First-principles data

## CuMnBiSe3 (P21/m)
DFT (r2SCAN) results
remark: not the ground state
atomic volume: 22.7 Å3/atom

## Nb2V2B3 (C2/m)
optB88-vdW results
atomic volume: 12.4 Å3/atom

## Pb5Se4Te (I4/mmm)
DFT (PBEsol) results
atomic volume: 29.5 Å3/atom

## Al₆NiTi₃ (Amm2, no. 38)
DFT (PBEsol) results
atomic volume: 15.1 Å3/atom

## Li3TaO4 (Pmn21)
SevenNet-l3i5 (machine-learned potential) results
atomic volume: 11.8 Å3/atom
experimental value: Li3TaO4 (C2/c): volume 9.43 Å³/atom (293 K, diffraction)

## K₂CsAt₃ (P-3m1, no. 164)
DFT (PBEsol) results
atomic volume: 50.4 Å3/atom

## Pd8Cu2In (C2/m)
DFT (PBEsol) results
atomic volume: 14.4 Å3/atom

## Mg4CuAu2Ge (C2/m)
PET-OMat-S (machine-learned potential) results
atomic volume: 17.7 Å3/atom

## Zr₃Hf₃S₂Se₁₀ (Cm, no. 8)
PET-OMAD-S+D3(BJ) (machine-learned potential) results
atomic volume: 22.2 Å3/atom

## ZnCd₂S₃ (Cc, no. 9)
DFT (r2SCAN) results
atomic volume: 23.3 Å3/atom

## Ru₂GeSi (P2₁, no. 4)
PET-MAD-S 1.6 (machine-learned potential) results
atomic volume: 13.8 Å3/atom

## Bi₂Si₂O₇ (C2/m, no. 12)
DFT (r2SCAN) results
atomic volume: 13.9 Å3/atom